How well do first-principles methods describe C22H12S4 (C2/c)?

Volume. Measurements give 11.47 Å³/atom (173 K, diffraction). Calculations give 11.17 Å³/atom with r2SCAN+rVV10.